PBEsol+SOC predicts that Sc2NiGaO6 (R3) has a net magnetization of 0.1 μ_B/atom.
LDA gives NbCu₂ (#71) a minimum optical phonon frequency ω_min at the Γ point (imaginary modes negative) of 141.3 cm^-1.
PET-OMat-S (machine-learned potential) gives ZrTi6C2N5 (Cm) (-1% uniaxial strain along [010]) a mean atomic volume of 10 Å³/atom.
PBEsol gives mercury telluride (HgTe) (#136) a mean atomic volume of 37 Å³/atom. In experiments on HgTe (F-43m), the volume is 34.01 Å³/atom (diffraction).
SevenNet-l3i5 (machine-learned potential) predicts that HfNi₄Hg (#216) has a vL (polycrystal) of 4.611 km/s, a polycrystalline transverse sound velocity of 1.970 km/s and a Debye temperature from elastic constants of 278.9 K.
PBEsol+D3(BJ)-ATM gives potassium cyanide (KCN) (#9) (at 0.5 GPa) a calculated lowest direct band-gap energy E_dir of 5.258 eV.
r²SCAN predicts that Zr₂WGe₂ (#127) has a density of 9.562 g cm⁻³, an average distance from each atom to its closest neighbor of 2.623 Å, an a-axis length of 6.816 Å, a c-axis length of 3.824 Å and a ⟨d⟩ from the Ge site to its 9 NNs of 2.732 Å.
r²SCAN gives BaAg₂GeSSe₃ (#8) an onset of the high-absorption region (α ≥ 10/μm) of 2.289 eV, a reflectance (589 nm) of 27.70 %, a real part of the complex refractive index at 589 nm of 3.204, an Im(ñ) at 589 nm of 0.231, a real part of the complex refractive index at 193 nm of 2.047 and an Im(ñ) at 193 nm of 1.756.
r²SCAN gives Cs₂Rb₂HgSb₂ (#166) (-1% biaxial strain in the (0001) plane) a hole eff. mass (directional harmonic avg.) of 1.261 mₑ, an elastic strain energy of 0.826 meV per atom and an average in-plane stress (tensile positive) of -0.230 GPa.
r²SCAN gives Si₃C₄ (#12) (+4.5% shear strain between [100] and [010]) a hole eff. mass (directional harmonic avg.) of 0.421 mₑ, an elastic strain energy of 12.90 meV per atom and a shear stress of 9.180 GPa.
r²SCAN predicts that V₄Mo₃Mn₂ (#164) (at 8 GPa) has a N(E) within ~0.2 eV of EF of 0.461 states/eV per atom.
WC gives hexagonal cadmium telluride a Hill shear modulus of 13.90 GPa, a Hill-averaged Young's modulus of 37.57 GPa, an elastic constant C11 of 61.60 GPa, an elastic constant C12 of 34.86 GPa and an elastic constant C13 of 28.48 GPa. Experimentally, CdTe (F-43m) has a shear modulus of 14.2 GPa. Experimentally, CdTe (zincblende, F-43m) has a Young's modulus of 37 GPa.